NbSiC2 in P3m1, No. 156 (P3m1 order with 38% unlike pairs) was studied in DFT (r2SCAN), where its density of states N(E) averaged over approximately EF ± 0.4 eV equals 0.366 states/eV per atom. Within DFT (PBEsol), MgZnHf2O6 in R3 is found to have an average electron effective mass of 0.42 m0. hexagonal ZnIn2S4 in P63mc, No. 186 (-3% uniaxial strain along [1-100]) was studied in r2SCAN+rVV10, where its volume per atom equals 22.5 A^3/atom. Experiment gives unstrained ZnIn2S4 (P63mc) a volume of 22.63 Å³/atom (diffraction). Sc3AlN4 in I4/mmm, No. 139 was studied in DFT (PBEsol), where its unit cell dimension a equals 4.410 Å, its unit-cell parameter c equals 8.705 Å, its ρ equals 4.274 g/cm3, its average nearest-neighbor distance equals 2.147 Å, its minimum distance from N to its nearest neighbors equals 2.089 Å and its longest N–neighbour distance in the first coordination sphere equals 2.263 Å. Within EAM (force field), Fe2Co2Ni in I4mm is found to have a G_VRH of 50.96 GPa, a VRH-averaged elastic modulus E of 137.4 GPa, a C11 of 258.3 GPa, a C12 of 55.01 GPa, a C13 of 140.0 GPa and a C33 of 170.0 GPa. Within DFT (r2SCAN), WMo3Se4Te4 in P3m1, No. 156 (remark: doubtful: it includes the strain energy of another functional's geometry) is found to have a ΔHf of -0.44 eV atom⁻¹. BaAg2O2 in I41/amd, No. 141 (+1% biaxial strain in the (110) plane, other dimensions held) was studied in PW91, where its theoretical E_gap equals 1.65 eV. Within DFT (PBEsol), CaCu5-type YCo5 (+0.75% biaxial strain in the (0001) plane) is found to have a net magnetization of 1.19 μB per atom. Experiment gives unstrained YCo5 (P6/mmm) a saturation moment per atom of 1.383 μB (low-temperature magnetization). TaNbO5 in P2/m, No. 10 (+0.75% biaxial strain in the (001) plane) was studied in DFT (PBE), where its average electron effective mass equals 1.37 m0. Rb2PbClF6 in Fm-3m was studied in DFT (r2SCAN), where its ρ equals 4.031 g/cm3, its average nearest-neighbor distance equals 2.402 Å, its unit cell dimension a equals 9.544 Å and its mean Rb-site bond distance (CN = 12) equals 3.388 Å. Within MACE-MPA-0 (machine-learned potential), ScY2N3 in P-3m1, No. 164 is found to have a G_VRH of 133.1 GPa, a VRH-averaged elastic modulus E of 318.1 GPa, a C11 of 346.9 GPa, a C12 of 85.94 GPa, a C13 of 81.82 GPa and a C33 of 369.3 GPa. Within DFT (PBEsol), HgBe3S2Te2 in P3m1 is found to have a ρ of 5.421 g/cm3, an average nearest-neighbor distance of 2.291 Å, a unit cell dimension a of 3.440 Å, a unit-cell parameter c of 16.35 Å and a mean Be-site bond distance (CN = 4) of 2.237 Å.